First-principles data

V2WIn [P4/mmm] by HISS → volume 15.7 Å³ per atom
Ti4Cr [I4/m] by AM05 (remark: doubtful: it includes the strain energy of another functional's geometry) → formation energy 0.03 eV per atom
rhombohedral NbAu3Se3Te [R3m] by r2SCAN+D3(BJ)-ATM → static dielectric constant 9.1
CoIr2Si6 [P-3m1] by SCAN → formation energy -0.54 eV per atom
tetragonal Nb2SiP [P4mm] by r2SCAN meta-GGA → density 6.434 g/cm³, mean distance to the nearest neighbour 2.601 Å, lattice constant a 3.416 Å, lattice constant c 5.416 Å, mean distance from the Nb site to its 14 nearest neighbours 2.961 Å
In3P2As [P-3m1], -0.5% uniaxial strain along [0001] by r2SCAN meta-GGA → density of states within about 0.2 eV of the Fermi level 0.449 states/eV per atom, Drude plasma energy (mean over directions) 5.857 eV, Drude plasma energy (in the basal plane) 5.915 eV, Drude plasma energy (along c) 5.739 eV, resistivity times mean free path, ρλ (mean over directions) 11.59 10⁻¹⁶ Ω m², resistivity times mean free path, ρλ (in the basal plane) 11.46 10⁻¹⁶ Ω m²
tetragonal Cu2TiGe [P4/mmm] by HSE06 hybrid DFT (remark: without LO-TO splitting) → highest zone-center phonon frequency 318 cm⁻¹
Pd4Se [P-421c], -3% biaxial strain in the (001) plane by SCAN+rVV10 → density of states within about 0.2 eV of the Fermi level 0.419 states/eV per atom, energy relative to the unstrained cell 12.64 meV/atom, mean in-plane stress, positive in tension -4.233 GPa
orthorhombic Ga2Fe [Fddd] by HSE06 hybrid DFT → hole mass (harmonic mean over directions) 0.208 m_e
Hg2SnGeP4 [I-4] by DFT (PBEsol) (remark: without LO-TO splitting) → highest zone-center phonon frequency 358 cm⁻¹
tetragonal RuTi2Ta [P4/mmm] by r2SCAN meta-GGA → resistivity at 300 K 30.2 μΩ cm
tetragonal CuZrHf2N [P4/mmm] by PET-OMat-S (machine-learned potential) → formation energy -0.73 eV per atom
trigonal Ti3CN2 [P-3m1] by DFT-LDA → volume 9.3 Å³ per atom
tetragonal ZnSc2Hf3 [P4/mmm] by r2SCAN+SOC → volume 21.3 Å³ per atom
tetragonal NbInO4 [I4_1/a] by SevenNet-0 (machine-learned potential) → volume 12.1 Å³ per atom [experimental value: NbInO4 (P2/c): volume 11.96 Å³/atom (diffraction)]
Hf2CdC [R3m] by HSE06 hybrid DFT → calculated band gap 0.00 eV
rhombohedral InCa2KCl6 [R3] by PET-MAD-S 1.6 (machine-learned potential) → shear modulus (Hill average) 9.57 GPa, Young's modulus (Hill average) 25.37 GPa, elastic constant C11 41.10 GPa, elastic constant C12 23.96 GPa, elastic constant C13 17.25 GPa, elastic constant C33 27.19 GPa
tetragonal Lu2Ba2O5 [P4/mmm], at p = 4 GPa by HSE06 hybrid DFT → calculated band gap 3.51 eV
cristobalite-type BAsO4 [I-4], -1.2% biaxial strain in the (110) plane by DFT-LDA → calculated smallest direct gap 4.705 eV
tetragonal Cu2MgGeTe4 [I-42m], under biaxial strain of +3% in the (001) plane by r2SCAN+D3(BJ) → calculated smallest direct gap 0.266 eV
rhombohedral MgCN2 [R-3m], under biaxial strain of +0.5% in the (11-20) plane by r2SCAN meta-GGA → energy relative to the unstrained cell 0.413 meV/atom, mean in-plane stress, positive in tension 1.507 GPa
tetragonal PbTiO3 [P4mm], +1.5% shear strain between [110] and [001] by N12-SX → calculated smallest direct gap 4.220 eV
orthorhombic AlInPAs [Pmm2], -1.5% axial strain in the [001] direction by M05 → calculated band gap 2.51 eV
PbMgCd2Zn2Se6 [Cm] by DFT (PBEsol) → shear modulus (Hill average) 14.16 GPa, Young's modulus (Hill average) 38.06 GPa, highest zone-centre vibration of the computed cell 289.1 cm⁻¹, Poisson's ratio (Hill average) 0.344, longitudinal speed of sound in a polycrystal 3.245 km/s, transverse speed of sound in a polycrystal 1.583 km/s
rhombohedral Ga5In2P7 [R3m] by DFT (PBEsol) → bulk modulus 78 GPa
PbCd2ZnSe4 [Pm] by DFT (PBEsol) → lowest optical phonon at the zone centre (negative if imaginary) 18.52 cm⁻¹
tetragonal AuIn2Ag [I4mm] by r2SCAN meta-GGA → resistivity times mean free path, ρλ (in the basal plane) 10.60 10⁻¹⁶ Ω m², resistivity times mean free path, ρλ (along c) 12.40 10⁻¹⁶ Ω m²
tetragonal Cu5MoNbTi [P4/mmm] by r2SCAN meta-GGA → density of states within about 0.2 eV of the Fermi level 0.783 states/eV per atom
orthorhombic Al3GaAs3Sb [Amm2] by HSE06 hybrid DFT → lattice constant a 4.109 Å, lattice constant b 8.218 Å, lattice constant c 11.61 Å, density 4.212 g/cm³, mean distance to the nearest neighbour 2.488 Å, mean distance from As to its 4 nearest neighbours 2.489 Å
Nb3Sb [Pm-3n], at 4 GPa by rSCAN (remark: doubtful) → density of states within about 0.2 eV of the Fermi level 0.486 states/eV per atom
orthorhombic K2Cs2H3Br [Pmmm] by DFT-LDA → volume 30.0 Å³ per atom
trigonal GaCu2ScO4 [P-3m1], under biaxial strain of +0.75% in the (0001) plane by TASK → calculated smallest direct gap 2.433 eV